First-principles data

1. NaCl-type GaTe: PBEsol+SOC average volume per atom 24.5 A^3/atom [measured: GaTe (C2/m): volume = 29.94 Å³/atom (diffraction)]
2. SiSn in P63mc, +1.5% biaxial strain in the (0001) plane: LDA average volume per atom 26.5 A^3/atom
3. W₂IrPt in Pmm2: PET-OMAD-S (machine-learned potential) average volume per atom 14.9 A^3/atom
4. RhO₂ in P4₂/mnm: PBE average volume per atom 10.7 A^3/atom
5. ferroelectric LiNbO₃ in R3c, pressure: 4 GPa: PBEsol average volume per atom 10.2 A^3/atom [measured: LiNbO3 (R3c) at ambient pressure: volume = 10.62 Å³/atom (diffraction)]
6. TiHfSiGe in Cmm2: r²SCAN average volume per atom 16.8 A^3/atom
7. ScInN2 in R3m: PBE average volume per atom 15.3 A^3/atom
8. C in R-3m, (0001) plane strained biaxially by -1%: LDA average volume per atom 8.7 A^3/atom [measured: unstrained C (Fd-3m): volume = 5.67 Å³/atom (313 K, diffraction)]
9. AuCu3-type ScGa₃: PBE average volume per atom 17.5 A^3/atom [measured: volume = 17.17 Å³/atom (diffraction)]
10. Heusler LuPd₂Sn: LDA average volume per atom 17.6 A^3/atom [measured: volume = 18.34 Å³/atom (diffraction)]
11. rhombohedral Al₄C₃: PET-MAD-S 1.6 (machine-learned potential) average volume per atom 11.5 A^3/atom [measured: volume = 11.42 Å³/atom (diffraction)]
12. AlCu in P-6m2: RPBE average volume per atom 14.0 A^3/atom [measured: AlCu (C2/m): volume = 14.03 Å³/atom (diffraction)]
13. diamond-cubic Ge, (001) plane strained biaxially by -1.5%: GFN1-xTB (tight binding) average volume per atom 24.0 A^3/atom [measured: unstrained Ge (Fd-3m): volume = 22.64 Å³/atom (298 K, diffraction)]
14. BeZn3Se4 in P-43m: LDA average volume per atom 20.3 A^3/atom
15. Li3Sb in Fm-3m, -0.75% uniaxial strain along [111]: MACE-MPA-0 (machine-learned potential) average volume per atom 17.5 A^3/atom [measured: unstrained Li3Sb (Fm-3m): volume = 17.64 Å³/atom (diffraction)]
16. fluorite-type PbF₂, pressure: 10 GPa: LDA average volume per atom 14.7 A^3/atom [measured: PbF2 (Fm-3m) at ambient pressure: volume = 17.46 Å³/atom (diffraction)]
17. CsCl-type LaZn in Pm-3m: WC average volume per atom 25.1 A^3/atom [measured: volume = 26.37 Å³/atom (diffraction)]
18. rock-salt ZrN in Fm-3m, pressure: 10 GPa: SevenNet-l3i5 (machine-learned potential) average volume per atom 11.8 A^3/atom [measured: ZrN (Fm-3m) at ambient pressure: volume = 11.99 Å³/atom (diffraction)]
19. AgAlS₂ in P3m1, uniaxial [0001] strain of -0.75%: PBE average volume per atom 18.6 A^3/atom [measured: unstrained AgAlS2 (P3m1): volume = 18.14 Å³/atom (diffraction)]
20. anti-CdI2-type Ta₂C, pressure: 9 GPa: PBE average volume per atom 13.5 A^3/atom [measured: Ta2C (P-3m1) at ambient pressure: volume = 13.77 Å³/atom (293 K, diffraction)]
21. PtRhCu6 in P-6m2: PBE average volume per atom 12.8 A^3/atom
22. ordered InSb₀.₅As₀.₅ in P-4m2: PBE+D3(BJ) average volume per atom 32.1 A^3/atom
23. LuPd3 in Pm-3m: PET-OMat-S (machine-learned potential) average volume per atom 16.9 A^3/atom [measured: volume = 16.35 Å³/atom (diffraction)]
24. face-centered cubic Al, pressure: 6 GPa: PBE average volume per atom 15.4 A^3/atom [measured: Al (Fm-3m) at ambient pressure: volume = 16.41 Å³/atom (diffraction)]
25. wurtzite CdSe in P63mc, -3% biaxial strain in the (0001) plane: PBEsol average volume per atom 27.3 A^3/atom [measured: unstrained CdSe (P63mc): volume = 28.05 Å³/atom (diffraction)]
26. InBNP in P3m1: PET-OMAD-S (machine-learned potential) average volume per atom 13.7 A^3/atom
27. body-centered cubic Li: r²SCAN average volume per atom 21.0 A^3/atom [measured: volume = 21.61 Å³/atom (293 K, diffraction)]
28. SrZn₂As₂ in P-3m1: PBEsol average volume per atom 21.9 A^3/atom
29. LiC in Immm, (001) plane strained biaxially by -0.8%: PBEsol average volume per atom 11.2 A^3/atom [measured: unstrained LiC (Immm): volume = 11.99 Å³/atom (diffraction)]
30. zinc-blende CdTe in F-43m, +1.2% biaxial strain in the (001) plane: Stillinger-Weber (force field) average volume per atom 34.4 A^3/atom [measured: unstrained CdTe (F-43m): volume = 34.01 Å³/atom (diffraction)]
31. ordered Si₀.₅Ge₀.₂₅Sn₀.₂₅ in P-4m2, (001) plane strained biaxially by +2%: CHGNet 0.3.0 (machine-learned potential) average volume per atom 25.1 A^3/atom
32. Au5Ag in R32: r2SCAN+D3(BJ)-ATM+SOC average volume per atom 17.2 A^3/atom